{"formula": "trigonal CrSCl", "sg": "#156", "case": "under 6 GPa pressure", "xc": "rev-vdW-DF2+SOC", "largest on-site spin moment [Bohr magnetons]": 2.869, "magnitude of the largest atomic orbital magnetic moment [Bohr magnetons]": 0.015}
{"formula": "orthorhombic cesium neptunium silver sulfide CsNpAgS3", "sg": "#63", "case": "biaxially strained by +3.6% in the (001) plane", "xc": "HSE06", "largest on-site spin moment [Bohr magnetons]": 2.939}
{"formula": "FeZnSn2O6", "sg": "R3", "xc": "HSE06", "largest on-site spin moment [Bohr magnetons]": 3.743}
{"formula": "VHfTaO6", "sg": "P42nm", "xc": "HSE06", "largest on-site spin moment [Bohr magnetons]": 1.852}
{"formula": "cubic strontium scandium ruthenium oxide Sr2ScRuO6", "sg": "#225", "xc": "HSE06", "remark": "not the ground state", "largest on-site spin moment [Bohr magnetons]": 2.140, "measured": "Sr2ScRuO6 (P21/c): ordered moment = 1.97 μB (for Ru, 3 K, neutron powder diffraction)"}
{"formula": "monoclinic calcium copper tungsten oxide Ca2CuWO6", "sg": "#12", "case": "at the lattice parameters of Sr2CuWO6", "xc": "HSE06", "largest on-site spin moment [Bohr magnetons]": 0.762}
{"formula": "trigonal calcium iron niobium oxide Ca3FeNb2O9", "sg": "#164", "case": "under 12 GPa pressure", "xc": "LDA", "largest on-site spin moment [Bohr magnetons]": 0.000}
{"formula": "rhombohedral bismuth vanadium chloride BiVCl6", "sg": "#148", "case": "under uniaxial strain of -2% in the [0001] direction", "xc": "BEEF-vdW", "largest on-site spin moment [Bohr magnetons]": 1.856, "E(ε) − E(0) [meV per atom]": 1.354, "uniaxial tensile stress (negative in compression) [GPa]": -0.760}
{"formula": "orthorhombic nickel molybdenum oxide NiMoO4", "sg": "#63", "case": "parallel spins", "xc": "rVV10+U", "largest on-site spin moment [Bohr magnetons]": 1.820, "measured": "NiMoO4 (C2/m): ordered moment = 1.45 μB (for Ni, 1.5 K, neutron powder diffraction)"}
{"formula": "rhombohedral manganese tungsten oxide Mn3WO6", "sg": "#148", "case": "under uniaxial strain of -0.5% in the [11-20] direction", "xc": "LDA", "remark": "not the ground state", "largest on-site spin moment [Bohr magnetons]": 4.256, "measured": "unstrained Mn3WO6 (Ni3TeO6-type, R3): ordered moment = 4.2 μB (for Mn, 5 K, neutron powder diffraction)"}
{"formula": "trigonal VTi3S3Se5", "sg": "#156", "case": "under uniaxial strain of +3% in the [1-100] direction", "xc": "HSE06+D3(BJ)", "largest on-site spin moment [Bohr magnetons]": 1.278}
{"formula": "hexagonal cadmium tungsten vanadium nitride Cd2WVN4", "sg": "#187", "case": "at the lattice parameters of Cd2WMoN4", "xc": "HSE06", "largest on-site spin moment [Bohr magnetons]": 1.158}
{"formula": "monoclinic lanthanum vanadium oxide LaV2O6", "sg": "#12", "case": "biaxially strained by +3% in the (010) plane", "xc": "r2SCAN", "largest on-site spin moment [Bohr magnetons]": 0.550, "E(ε) − E(0) [meV per atom]": 5.423, "average in-plane stress (tensile positive) [GPa]": 2.198}
{"formula": "Ba2ScFeO6", "sg": "Fm-3m", "xc": "TASK", "largest on-site spin moment [Bohr magnetons]": 2.830}
{"formula": "rhombohedral CrCl3", "xc": "LDA", "largest on-site spin moment [Bohr magnetons]": 2.878, "measured": "ordered moment = 2.86 μB (for Cr, at 5.5 K, by neutron diffraction, on a single crystal)"}
{"formula": "tetragonal cobalt zinc manganese oxide Co3ZnMn8O16", "sg": "#115", "xc": "r2SCAN", "largest on-site spin moment [Bohr magnetons]": 3.740}
{"formula": "monoclinic Rh5Co intermetallic", "sg": "#10", "case": "uud state", "xc": "PBEsol", "largest on-site spin moment [Bohr magnetons]": 1.576, "total energy relative to the calculation initialised with parallel magnetic moments [meV per Co atom]": 3.412, "average DOS within approximately ±0.4 eV of the Fermi level [states/eV per atom]": 1.440, "spin polarization around the Fermi energy [%]": 0.86}
{"formula": "rhombohedral calcium cobalt oxide Ca3Co2O6", "sg": "#167", "xc": "HSE06", "largest on-site spin moment [Bohr magnetons]": 3.030, "measured": "ordered moment = 5.1 μB (rhombohedral, single crystal, for Co, single-crystal magnetization)"}
{"formula": "triclinic C12H36Cl12O6S6Tc3", "sg": "#2", "xc": "rVV10", "largest on-site spin moment [Bohr magnetons]": 2.165}
{"formula": "orthorhombic iron zinc oxide FeZn3O4", "sg": "#38", "case": "uud state", "xc": "PBEsol+U", "largest on-site spin moment [Bohr magnetons]": 3.750, "relative energy ΔE (FM start = 0) [meV per Fe atom]": -7.097}
{"formula": "MgFeSn", "sg": "P4/nmm", "case": "spins up-up-down-down", "xc": "PBEsol+SOC", "largest on-site spin moment [Bohr magnetons]": 2.028, "magnitude of the largest atomic orbital magnetic moment [Bohr magnetons]": 0.105}
{"formula": "Na3CrF6", "sg": "P-31c", "xc": "LDA", "largest on-site spin moment [Bohr magnetons]": 2.962}
{"formula": "triclinic C36H22Br3N10", "sg": "#2", "xc": "r2SCAN+D3(BJ)", "largest on-site spin moment [Bohr magnetons]": 0.086}
{"formula": "monoclinic MnBa2B2O6", "sg": "#12", "case": "FM spin arrangement", "xc": "SCAN", "largest on-site spin moment [Bohr magnetons]": 4.551}